DFT results

According to GFN1-xTB (tight binding), NiPtCo2Si4 in Pm, monoclinic (at a pressure of 4.5 GPa) (remark: doubtful: it relaxed to a cell whose proportions differ from the given one's by over 8%) has a volume of 13.1 Å³ per atom.
According to GGA-PBEsol, Cu2CdSiSe4 in I-4 has a hole mass (harmonic mean over directions) of 0.161 m_e.
At the r2SCAN+rVV10 level, Ru2Sr3O7 in I4/mmm, tetragonal shows a calculated band gap of 0.00 eV.
According to GGA-PBE, In4Te3S in Cmmm, orthorhombic has a formation energy of -0.31 eV per atom.
According to GGA-PBE, Al7Ni in Cmmm, orthorhombic has a density of states within about 0.2 eV of the Fermi level of 0.388 states/eV per atom.
According to GGA-PBE, GeSi4C5 in P3m1, trigonal has a formation energy of -0.13 eV per atom.
At the HSE06@PBE level, AlBN2 in P3m1, trigonal (biaxially strained by +1.5% in the (0001) plane) shows a calculated smallest direct gap of 6.293 eV.
At the r²SCAN level, PbSnSTe in Pmm2 (-3% biaxial strain in the (001) plane) (remark: doubtful) shows an energy relative to the unstrained cell of 15.20 meV/atom.
According to PBE+D3(BJ), Se in P3_121, trigonal (biaxially strained by -2% in the (0001) plane) has a strain normal to the (0001) plane of 1.165 %.
At the PET-OMat-S (machine-learned potential) level, SrSi2 in P-3m1, trigonal shows a formation energy of -0.36 eV per atom. In experiments on SrSi2 (I41/amd), the formation enthalpy is -120.9 kJ/mol, or -0.4177 eV/atom (298 K, Knudsen effusion mass spectrometry and weight loss).
At the PW91 level, ScGaSb2 in P3m1 shows a formation energy of -0.29 eV per atom.
According to GGA-PBEsol, GaInO3 in C2/m, monoclinic (at a pressure of 16 GPa) has a hole mass (harmonic mean over directions) of 1.777 m_e.